Compound, Space group, Case, Functional, Remark, ω_max(Γ) [cm⁻¹], experiment
PbTi2, "P63/mmc, No. 194", -, PET-OMat-S (machine-learned potential), without LO-TO splitting, 249, -
Mg2Zn3S2Se3, R3m, -, r²SCAN, without LO-TO splitting, 380, -
ordered Ga0.75Al0.25N, "R3m, No. 160", "+1.6% uniaxial deformation along [11-20], cell otherwise fixed", PET-OMat-S (machine-learned potential), without LO-TO splitting, 742, -
CoNb3, "Fm-3m, No. 225", -, HSE, without LO-TO splitting, 251, -
hexagonal SnNi3, -, [1-100] axis strained uniaxially by +1.2%, GGA-PBEsol, without LO-TO splitting, 274, -
CuIr2Ti, "I4/mmm, No. 139", -, PET-OMat-S (machine-learned potential), without LO-TO splitting, 237, -
ScFeF6, "R-3, No. 148", -, GGA-PBEsol, without LO-TO splitting, 631, -
Li4OI2, "I4/mmm, No. 139", -, GGA-PBEsol, without LO-TO splitting, 568, -
ordered Sc0.5In0.5N, "R3m, No. 160", "-1.5% biaxial strain in (0001), no Poisson relaxation", GGA-PBEsol, without LO-TO splitting, 608, -
MgYPtGe2, I-4m2, -, r²SCAN, without LO-TO splitting, 315, -
TiLi2K2S4, "C222, No. 21", -, r²SCAN, without LO-TO splitting, 508, -
anatase HfO2, -, [001] axis strained uniaxially by -1%, r²SCAN, without LO-TO splitting, 662, unstrained HfO2 (P21/c): highest zone-centre phonon 773 cm⁻¹ (Raman scattering)